| compound | symmetry | case | functional | remark | calculated lowest direct bandgap [eV] | experiment |
|---|---|---|---|---|---|---|
| trigonal InGa5SbAs5 | P3m1, No. 156 | - | HSE06 | - | 0.436 | - |
| BeCd3Se2Te2 | P3m1 | - | PBE0@PBE | - | 1.788 | - |
| rhombohedral KO3Br | R3m, No. 160 | +2.4% uniaxial strain along [1-100], other dimensions held | PBE0@PBE | - | 6.348 | - |
| In2GaAlO6 | R3 | +4.5% biaxial strain in the (10-10) plane | GGA-PBE | - | 1.705 | - |
| rhombohedral CdCl2 | R-3m, No. 166 | -2% uniaxial strain along [11-20] | HSE06@PBE | - | 4.906 | unstrained CdCl2 (R-3m): band gap 6.4 eV (single crystal, near-normal-incidence reflectance) |
| akimotoite (MgSiO3) | - | - | HSE06 | - | 7.683 | MgSiO3 (enstatite, Pbca): band gap 8.8 eV (300 K, normal-incidence specular reflectance) |
| monoclinic Hf2TiS3Se3 | Cm, No. 8 | +1.5% biaxial strain in the (001) plane, other dimensions held | LDA | doubtful: the gap is so narrow that the bands may be crossed or inverted | 0.250 | - |
| PbSnS2 | - | sheet | HSE06@PBE | - | 1.981 | - |
| t-HfO2 | - | - | AM05 | - | 4.714 | HfO2 (phase not stated): smallest direct gap 5.9 eV |
| monoclinic LuTaO4 | P2/c, No. 13 | - | HSE03 | - | 5.789 | - |
| tetragonal Ni2SbBr | P-4m2, No. 115 | - | HSE06 | - | 1.143 | - |
| rhombohedral Ge4S7Se | R3m, No. 160 | - | GGA-PBE | doubtful: the gap is so narrow that the bands may be crossed or inverted | 0.196 | - |
| ZrHf3S8 | - | ultrathin sheet, on the lattice of ZrPb3S8 | HSE06 | - | 2.467 | - |
| fluorite CdF2 | Fm-3m | at 1.5 GPa | HSE06@PBE | - | 5.646 | CdF2 (Fm-3m) at ambient pressure: smallest direct gap 8.7 eV |
| tetragonal SrMnBi2 | I-4m2, No. 119 | +1.5% uniaxial strain along [110] | B3LYP | doubtful: the step to a band edge, which was taken from another method's bands, may not hold here | 1.046 | - |
| tetragonal ZrHfO4 | I-4m2, No. 119 | - | r²SCAN | - | 4.845 | - |